CdZn3Ge2O8 (#166); PBEsol; volume 10.9 A^3/atom
AuGaSn (#216); vdW-DF3-opt1; volume 22.2 A^3/atom
HfZrPt2S8 (#12); PET-OMat-S+D3(BJ) (machine-learned potential); volume 19.7 A^3/atom
Sc2ZrN2 (#71); mBEEF; volume 14.2 A^3/atom
BaBi2B2O7 (#155); r2SCAN+D3(BJ)-ATM; volume 14.4 A^3/atom
rhombohedral bismuth telluride (#166); rVV10; volume 36.1 A^3/atom; vs observed: volume 33.95 Å³/atom (diffraction)
In2SbTe (P4/mmm); PBEsol; volume 28.2 A^3/atom
CoIrGe2 (#31), [010] axis strained uniaxially by -2%; r2SCAN; volume 14.5 A^3/atom
BaCaOS (#186); PBEsol; volume 25.1 A^3/atom
SrMgCu2 (#160); r2SCAN; volume 23.4 A^3/atom
MgIn8 (#139); N12; volume 25.0 A^3/atom
Al2B3N4As (#44); PBEsol; volume 9.1 A^3/atom